DFT results

* β-BeO, under uniaxial strain of +0.5% in the [001] direction: DFT (r2SCAN) volume 7 Å³ per atom [observed: unstrained BeO (P42/mnm): volume 6.97 Å³/atom (diffraction)]
* Ta3W6Ti2Nb (space group Immm, No. 71): PET-OMat-S (machine-learned potential) volume 17 Å³ per atom
* NaCdClBr2 (space group P21/m): ωB97X calculated smallest direct gap 9.080 eV
* ZnAl2O4 spinel (space group Fd-3m), -0.75% uniaxial strain along [111]: HSE06+BSE refractive index at 589 nm with excitons 1.832 [observed: unstrained ZnAl2O4 (gahnite (spinel), Fd-3m): refractive index 1.805 (at 589 nm, natural mineral)]
* Co4AlSi3 (space group Im-3m, No. 229): hybrid DFT (HSE06) energy of formation -0.5 eV per atom
* SrMg2P2O8 (space group R-3): DFT (r2SCAN) static permittivity 11
* LaMgAuAg (space group R3m, No. 160): LAK energy of formation -0.5 eV per atom
* BaAlIn3 (space group I4mm, No. 107): DFT (r2SCAN) (remark: doubtful) Drude plasma energy (along c) 2.493 eV
* TiIn3 (space group I4/mmm, No. 139): PET-MAD-S 1.6 (machine-learned potential) volume 21 Å³ per atom
* Zr3In (space group Pmmm, No. 47): WC (remark: without LO-TO splitting) top optical phonon 189 cm⁻¹
* Be4SO7 (space group F-43m, No. 216): QSGW calculated smallest direct gap 4.540 eV
* Ge2CSi5 (space group I-4, No. 82): DFT (r2SCAN) highest zone-centre vibration of the computed cell 686.5 cm⁻¹, energy of mixing from Ge3Si5 and C3Si5 in the I-42m structure 64.78 meV/atom
* BaAgO4 (space group P-1, No. 2): LC-ωPBE calculated band gap 7.8 eV
* LaYCu2S4 (space group P-3m1, No. 164): DFT-PBEsol hole mass (harmonic mean over directions) 0.686 m_e, elastic constant C11 69.64 GPa, elastic constant C12 34.42 GPa, elastic constant C13 52.67 GPa, elastic constant C33 147.6 GPa
* Hf3ZrC (space group Pm-3m, No. 221): DFT (r2SCAN) volume 19 Å³ per atom
* CaZnGa3 (space group I-4m2, No. 119): PET-OMat-S (machine-learned potential) energy of formation -0.4 eV per atom
* LiHfRhSn (space group F-43m, No. 216): DFT-PBEsol bulk modulus 142 GPa
* AgCuCdSiTe4 (space group I-4, No. 82): CAM-B3LYP+SOC elastic constant C33 61.50 GPa, elastic constant C44 28.40 GPa, Poisson's ratio (Hill average) 0.296, longitudinal speed of sound in a polycrystal 3.646 km/s, transverse speed of sound in a polycrystal 1.961 km/s, elastic Debye temperature 209.0 K
* Re3S5Te (space group Cm, No. 8): DFT (LDA) (remark: doubtful: it includes the strain energy of another functional's geometry) energy of formation -0.4 eV per atom
* In5GaP4Sb2 (space group C222, No. 21): hybrid DFT (HSE06) calculated band gap 0.7 eV
* Ba3B2Hf3O12 (space group P-62m, No. 189): SevenNet-0 (machine-learned potential) lowest optical phonon at the zone centre (negative if imaginary) 47.75 cm⁻¹
* ScHf3Ti2 (space group P-62m, No. 189): MACE-MPA-0 (machine-learned potential) shear modulus (Hill average) 50.04 GPa, Young's modulus (Hill average) 130.1 GPa, elastic constant C11 178.2 GPa, elastic constant C12 79.47 GPa, elastic constant C13 67.72 GPa, elastic constant C33 186.2 GPa
* Ga4SbP3 (space group P-43m, No. 215): DFT (LDA) energy of mixing from GaP and GaSb in the F-43m structure 51.61 meV/atom
* BaSrGa (space group F-43m): hybrid DFT (HSE06) energy of formation -0.2 eV per atom